First-principles data

r²SCAN predicts that ordered GaSb<sub>0.5</sub>P<sub>0.5</sub> in I-42d has a calculated smallest valence-to-conduction band separation at the same k-point of 1.23 eV.
HSE06 gives Mn<sub>2</sub>Ru(CN)<sub>6</sub> in P-31m a calculated smallest valence-to-conduction band separation at the same k-point of 4.61 eV and a calculated SOC-corrected band gap of 4.51 eV.
HSE06 predicts that NbOBr<sub>2</sub> in C2 has a calculated smallest valence-to-conduction band separation at the same k-point of 1.89 eV.
HSE06 predicts that CuAgAsP<sub>3</sub> in P2<sub>1</sub>/c has a calculated smallest valence-to-conduction band separation at the same k-point of 1.12 eV.
HSE06 gives Sc<sub>2</sub>HfS<sub>5</sub> in C2/m a calculated smallest valence-to-conduction band separation at the same k-point of 2.20 eV.
HSE06 predicts that Na<sub>6</sub>ZnO<sub>4</sub> in P6<sub>3</sub>mc has a calculated smallest valence-to-conduction band separation at the same k-point of 3.18 eV.
HSE06 gives MgAs<sub>4</sub> in P4<sub>1</sub>2<sub>1</sub>2 a calculated smallest valence-to-conduction band separation at the same k-point of 1.48 eV.
HSE06 predicts that Mn<sub>5</sub>Sc<sub>2</sub>S<sub>8</sub> in I-4m2 has a calculated smallest valence-to-conduction band separation at the same k-point of 3.06 eV.
Measurements on Al2O3 (R-3c) find a band gap of 8.8 eV and a density of 4 g/cm³ (hexagonal). HSE06 predicts that α-Al<sub>2</sub>O<sub>3</sub> in R-3c has a calculated smallest valence-to-conduction band separation at the same k-point of 8.16 eV, a calculated density of 4.00 g/cm³ and an E<sub>hull</sub> (compound itself excluded from the hull) of -342 meV/atom.
r2SCANh predicts that ZnAlON in I4<sub>1</sub>md has a calculated smallest valence-to-conduction band separation at the same k-point of 4.33 eV, a calculated density of 5.58 g/cm³ and an E<sub>hull</sub> (compound itself excluded from the hull) of 201 meV/atom.
HSE06 gives Tl4RuF6 in R-3c a calculated smallest valence-to-conduction band separation at the same k-point of 1.91 eV.
HSE06 predicts that delafossite PrCuO<sub>2</sub> (remark: 4f levels left out) has a calculated smallest valence-to-conduction band separation at the same k-point of 3.81 eV.